BaTaS3 (P63/mmc): calculated and measured properties

Volume
- calculated, PBE: 23.88 Å³/atom
- calculated, PET-OMat-S (machine-learned potential): 24.33 Å³/atom
- calculated, PBEsol: 22.44 Å³/atom
- calculated, vdW-DF-cx: 22.58 Å³/atom
- calculated, SevenNet-l3i5 (machine-learned potential): 24.08 Å³/atom
- calculated, revPBE: 24.59 Å³/atom
- calculated, vdW-DF3-opt2: 22.85 Å³/atom
- calculated, r²SCAN+rVV10: 23.19 Å³/atom
- calculated, LDA: 21.73 Å³/atom
- calculated, HSEsol: 22.73 Å³/atom
- calculated, r2SCAN: 23.67 Å³/atom
- calculated, PET-OMAD-S (machine-learned potential): 22.61 Å³/atom
- lab: 23.31 Å³/atom (diffraction)

Lattice constant c
- calculated, r2SCAN: 5.7 Å
- calculated, PBEsol: 5.638 Å
- calculated, PBE: 5.733 Å
- lab: 5.776 Å (2H-BaNiO3 type)
- lab: 5.744 Å (diffraction)

Lattice constant a
- calculated, r2SCAN: 6.923 Å
- calculated, PBE: 6.935 Å
- calculated, PBEsol: 6.78 Å
- lab: 6.826 Å (2H-BaNiO3 type)
- lab: 6.846 Å (hexagonal, BaVS3 type)